First-principles data

Crystal; Space group; Case; Method; Result; measured
zinc-blende AlP; F-43m; +3% uniaxial strain along [001]; HSE06@PBE; computed band gap 2.2 eV; unstrained AlP (F-43m): band gap = 2.45 eV (300 K, indirect absorption edge)
LaAl2; Fd-3m, No. 227; on the lattice of CaAl2; rSCAN; density of states within about 0.2 eV of the Fermi level 0.552 states/eV per atom; -
Hf2SeTe3; Pm, No. 6; -; r2SCAN; volume 31 Å³/atom; -
Ga3As2Sb; Imm2, No. 44; -; PBEsol; volume 25 Å³/atom; -